Calculated properties

| Compound | Symmetry | System | lab value | Theory | Remark | Result |
|---|---|---|---|---|---|---|
| orthorhombic BaCdSn | Imm2 | - | - | PET-OMat-S (machine-learned potential) | without LO-TO splitting | highest-frequency Γ mode without LO–TO splitting 116 1/cm |
| trigonal In$_5$AlN$_3$P$_3$ | P3m1 | shear strain of +3.6% between the [0001] and [1-100] directions | - | PBEsol | without LO-TO splitting | highest-frequency Γ mode without LO–TO splitting 676 1/cm |
| tetragonal WPd$_6$Zn | P4/mmm | - | - | PBEsol | - | volume per atom 14.4 Å3/atom |
| orthorhombic In$_3$BP$_4$ | Amm2 | at the lattice parameters of Ga$_3$BP$_4$ | - | HSE06 | - | computed bandgap energy 0.73 eV |
| monoclinic Cu$_2$HgSnSe$_2$Te$_2$ | C2 | - | - | PBEsol | - | E$_{form}$ -0.18 eV per atom |
| ScTlSnBr6 | P312 | +1.5% uniaxial strain along [1-100] | - | r²SCAN | - | one-third of the trace of the high-frequency dielectric tensor 4.139; isotropically averaged refractive index n(λ → ∞) 2.034 |
| Au3Zn | P4/mmm | - | Au3Zn (Cmce): volume = 16.26 Å³/atom (diffraction) | HISS | - | volume per atom 16.6 Å3/atom |
| Rb3Cl2Br | P-3m1 | - | - | r²SCAN | - | E$_{form}$ -2.17 eV per atom |
| tetragonal Rh$_3$Al$_5$ | P4mm | - | - | WC | - | mean density of states in a window of roughly ±0.2 eV centred on E$_F$ 0.481 states/eV per atom |
| orthorhombic LiSi$_2$P$_3$ | Imm2 | shear strain of +1.5% between the [001] and [100] directions | - | HSE06 | - | lowest optical phonon frequency at Γ (imaginary shown as negative) 103.5 1/cm |
| cubic Zn$_2$CuAs | Fm-3m | - | - | r2SCAN-L | - | E$_{form}$ 0.25 eV per atom |
| trigonal Nb$_2$TiSiC$_4$ | P3m1 | +2.4% axial strain along [11-20] at fixed cross-section | - | PBEsol | - | mean density of states in a window of roughly ±0.2 eV centred on E$_F$ 0.404 states/eV per atom; ΔE vs. the undeformed cell 6.149 meV atom⁻¹; uniaxial normal stress (compression negative) 6.272 GPa |
| monoclinic MgAgZn$_4$Al$_6$ | C2/m | - | - | PBEsol | - | polycrystalline longitudinal elastic wave velocity v$_l$ 4.708 km s⁻¹; isotropic aggregate V$_S$ 1.980 km s⁻¹; θ$_D$ from the mean sound velocity 264.5 K |
| tetragonal ordered Hf$_{0.5}$Ti$_{0.5}$Cu$_2$In | P4/mmm | - | - | HSEsol | - | volume per atom 15.2 Å3/atom |
| rhombohedral ordered GaAs$_{0.8}$Sb$_{0.2}$ | R3m | - | - | BEEF-vdW | - | volume per atom 25.4 Å3/atom |
| cubic Ca$_2$Si | Fm-3m | - | Ca2Si (PbCl2 type, Pnma): density = 2.17 g/cm³ | r²SCAN | - | calculated density 1.959 g/cc; average nearest-neighbor distance ⟨d$_{NN}$⟩ 3.100 Å; lattice constant a 7.160 Å; mean distance between the calcium site and the 4 closest atoms 3.100 Å |
| tetragonal MgCaTe$_2$ | P4/mmm | - | - | PET-OMAD-S+D3(BJ) (machine-learned potential) | - | elastic tensor component C$_{44}$ 21.03 GPa; Poisson's ratio from the Hill-averaged bulk and shear moduli 0.217; polycrystalline longitudinal elastic wave velocity v$_l$ 4.195 km s⁻¹; isotropic aggregate V$_S$ 2.520 km s⁻¹; θ$_D$ from the mean sound velocity 275.9 K |
| tetragonal KCoO$_2$ | P4/nmm | ε$_{biax}$ = +1% in the (001) plane | - | PET-OMat-S (machine-learned potential) | not the ground state | lowest optical phonon frequency at Γ (imaginary shown as negative) 113.8 1/cm |
| tetragonal AgCuZnSiSe$_4$ | I-4 | - | - | r²SCAN | without LO-TO splitting | highest-frequency Γ mode without LO–TO splitting 383 1/cm |
| monoclinic InMoO$_4$F | C2/m | - | - | r²SCAN | - | lattice constant a 9.123 Å; b lattice parameter 7.111 Å; c lattice constant 8.342 Å; calculated density 4.086 g/cc; average nearest-neighbor distance ⟨d$_{NN}$⟩ 1.859 Å; interaxial angle β in the conventional cell 118.1 deg |
| Cd2Zn2SSe3 | P3m1 | - | - | r2SCAN+D3(BJ) | - | low-frequency dielectric constant 9.3 |
| trigonal TaWSi$_2$C$_4$ | P3m1 | - | - | AM05 | - | E$_{form}$ 0.15 eV per atom |
| hexagonal Mg$_5$ZnO$_6$ | P-6m2 | at 4 GPa | - | PET-OMat-S (machine-learned potential) | - | average κ$_L$ at room temperature 30.11 W/(m K); lattice thermal conductivity perpendicular to the c axis at room temperature 27.98 W/(m K); lattice thermal conductivity parallel to c (300 K) 34.38 W/(m K); average κ$_L$ at room temperature (isotopically pure) 31.46 W/(m K) |
| monoclinic AlSn$_2$GeC$_3$N | Pm | - | - | HSE06 | - | computed bandgap energy 2.50 eV |